With PET-OMAD-S+D3(BJ) (machine-learned potential), we obtain for sulfur (S) (space group C2/c) (remark: doubtful: it relaxed to a cell whose proportions differ from the given one's by over 8%) a mean atomic volume of 21.8 Å^3/atom. As measured, S (Fddd) has a volume of 25.76 Å³/atom (298 K, diffraction). Calculations on Ca2LaLuCu2Se6 (space group Pm) with MVS (remark: doubtful) yield a hole conductivity effective mass (directional harmonic mean) of 1.060 m0. Calculations on Cs4Au2PBi (space group Amm2) with WC yield a hole conductivity effective mass (directional harmonic mean) of 0.901 m0. Calculations on CoBaSeSO8 (space group Cm) (↑↑↓) with GGA-PBEsol yield a mean nearest-neighbor separation of 1.703 Å. With PET-MAD-S 1.6+D3(BJ) (machine-learned potential), we obtain for HgLiPS4 (space group I-4) a K0 of 29 GPa. With r²SCAN, we obtain for RhC6N6H3 (space group P-31m) (remark: doubtful) a hole conductivity effective mass (directional harmonic mean) of 2.840 m0. Calculations on CSi3 (space group Pmmn) with SCAN+rVV10 yield a mean atomic volume of 14.7 Å^3/atom. With GGA-PBEsol, we obtain for FeMn2Si2 (space group Immm) (on the lattice of FeTi2Si2) a K0 of 82 GPa. Calculations on Ge2Bi2Te5 (space group Cm) ((100) plane strained biaxially by -0.8%) with HSE06 yield a first-shell Bi bond distance (max.) of 3.461 Å and a strain perpendicular to the (100) plane of 0.389 %. Calculations on Nb2Co7 (space group C2/m) with GGA-PBEsol yield an a-axis lattice constant of 4.505 Å, a b lattice parameter of 7.960 Å, a lattice parameter c of 6.071 Å, a density of 9.518 g/cm3, a mean nearest-neighbor separation of 2.365 Å and a β angle of the conventional unit cell of 106.5 °. Experiment gives it a = 4.587, b = 8.151, c = 6.222 Å (synchrotron powder X-ray diffraction, on the paper's own axes). With GGA-PBEsol, we obtain for ordered ZnS0.5Se0.5 (space group Cm) an energy relative to the Cm ordering with 44% unlike pairs of 1.113 meV/atom. With GGA-PBEsol, we obtain for LiAgAlInS4 (space group I-4) a lowest zone-center optical phonon frequency (negative if imaginary) of 52.29 cm⁻¹, a mean electronic dielectric constant ε∞ of 5.696 and an isotropically averaged refractive index n(λ → ∞) of 2.387. Calculations on W3CrTa4N4 (space group I4mm) with v2-sregTM yield an electronic DOS in a window of about ±0.4 eV centered on the Fermi energy of 0.294 states/eV per atom. Calculations on perfluoronaphthalene (C10F8) (+2.4% uniaxial strain parallel to [010]) with rVV10 yield an energy relative to the unstrained structure of 0.102 meV/atom and a stress along the uniaxial loading direction (positive for tension) of 0.152 GPa. With HSE03, we obtain for RhTa5 (space group Cmmm) (+2% uniaxial strain parallel to [100]) a calculated energy band gap of 0.00 eV. Calculations on AlKTe2 (space group P4_2/m) with HSE06 yield a calculated energy band gap of 2.72 eV.